| crystal | symmetry | system | measured | method | remark | result |
|---|---|---|---|---|---|---|
| CoFeGaRu | P4/nmm, #129 | - | - | DFT-r2SCAN | - | cell volume per atom 12.4 Å³ per atom |
| Au2BaHfTe4 | I222, #23 | - | - | DFT-PBEsol | - | cell volume per atom 32.6 Å³ per atom |
| Co3Si | P6_3/mmc, #194 | - | - | PBEsol+DMFT | - | long-time d-shell moment in the paramagnet (maximum over sites) 0.351 μB; largest instantaneous d-shell magnetic moment 1.461 μB; quasiparticle mass enhancement 1.646 |
| AlCo5Ni4 | P3m1 | - | - | SevenNet-0 (machine-learned potential) | - | bulk modulus K 172 GPa |
| O12Sc6W | R-3, #148 | -2.4% biaxial strain in the (0001) plane | - | DFT-PBEsol | - | hole conductivity effective mass (directional harmonic mean) 1.195 m0; average of the two in-plane principal stresses (tension taken as positive) -8.559 GPa |
| Na2O4RbV | I-42m, #121 | - | - | DFT-HSE06 | - | ΔHf -2.25 eV per atom |
| D03 Mn3Si | - | +1% uniaxial strain along [111], other dimensions held | unstrained Mn3Si (Fm-3m): ordered moment 1.72 μB (single crystal, for Mn, single-crystal neutron diffraction) | DFT (LDA) | - | density of states within about 0.2 eV of the Fermi energy 1.222 states/eV per atom; average Fermi velocity 1.717 10⁵ m/s; spin polarization near the Fermi level 47.02 %; max. atomic spin moment ms 1.673 μB; E(ε) − E(0) 1.426 meV per atom; uniaxial stress σ (positive in tension) 4.369 GPa |
| Mn2W3Sn | Cmmm | - | - | PET-OMat-S (machine-learned potential) | - | cell volume per atom 15.4 Å³ per atom |
| LaNaNb2O6 | P4/mmm, #123 | - | - | MACE-MPA-0 (machine-learned potential) | - | cell volume per atom 13.3 Å³ per atom |
| Pt2Se8TaV | P-1, #2 | - | - | rVV10 | - | net spin moment 0.15 μB/atom |
| Zr2Pt2Se5Te3 | P3m1 | +2.4% biaxial strain in the (0001) plane | - | r2SCAN+D3(BJ) | - | density of states within about 0.4 eV of the Fermi energy 0.322 states/eV per atom; E(ε) − E(0) 12.19 meV per atom; average of the two in-plane principal stresses (tension taken as positive) 3.265 GPa |
| Ga3Mg | Pm-3m, #221 | - | - | DFT-PBEsol | - | cell volume per atom 17.8 Å³ per atom |
| InAl4N2As3 | R3m | on the lattice of InAl4N2P3 | - | DFT-r2SCAN | - | calculated band-gap energy 0.00 eV |
| CoF6Ga | R-3, #148 | at 10 GPa | - | DFT-r2SCAN | - | cell volume per atom 10.0 Å³ per atom |
| Cd2MgSe4Sn | Imm2, #44 | - | - | r2SCAN+rVV10 | - | density of states within about 0.2 eV of the Fermi energy 0.089 states/eV per atom |
| PtS | P4_2/mmc, #131 | -0.75% biaxial strain in the (001) plane | - | DFT-r2SCAN | without LO-TO splitting | highest Γ-point phonon frequency 474 cm-1 |
| CoMg2Sn | P6_3/mmc, #194 | - | - | MS-PBEl | - | density of states within about 0.2 eV of the Fermi energy 0.567 states/eV per atom |
| NbCo2Pb | Fm-3m | - | - | MACE-MPA-0 (machine-learned potential) | - | lowest optical-branch frequency at the BZ center (negative for an imaginary mode) 111.5 cm-1 |
| La3ScPt4 | P4/mmm | on the lattice of Ca3ScPt4 | - | DFT-PBEsol | - | C44 33.40 GPa; νH 0.420; isotropic aggregate VP 3.895 km s⁻¹; polycrystalline transverse sound velocity 1.449 km s⁻¹; θD from the mean sound velocity 182.0 K |
| ordered W0.25Mo0.75S0.5Te1.5 | Imm2, #44 | +0.5% biaxial strain in the (010) plane | - | r2SCAN+rVV10 | - | distance from molybdenum to the furthest atom in its first coordination sphere 2.742 Å; strain perpendicular to the (010) plane -0.265 % |
| lonsdaleite (C) | P63/mmc | - | C (Fd-3m): shear modulus 535.7 GPa (295 K, Voigt-Reuss-Hill average of measured elastic constants); C (diamond, Fd-3m): Young's modulus 1200 GPa (natural diamond) | DFT-r2SCAN | - | Hill-averaged shear modulus GH 554.2 GPa; VRH-averaged elastic modulus E 1179 GPa; C11 1244 GPa; C12 94.00 GPa; C13 7.18 GPa |
| Co2GaIr2Ti2Zn | P-4m2, #115 | - | - | PET-OMat-S (machine-learned potential) | - | lowest optical-branch frequency at the BZ center (negative for an imaginary mode) 92.95 cm-1 |
| AlO4W | C2/m, #12 | - | - | r2SCAN-L | doubtful | conduction-band effective mass 3.66 m0 |
| CCrN2Ti2 | Fmm2, #42 | - | - | r2SCAN+rVV10 | - | net spin moment 0.00 μB/atom |